Computed values

[HSE06] TiCu2Zn [P4/mmm]: cell volume per atom = 14 Å3/atom
[PBEsol] epsilon-Fe3Ge: cell volume per atom = 11 Å3/atom; vs measured: volume = 12.21 Å³/atom (diffraction)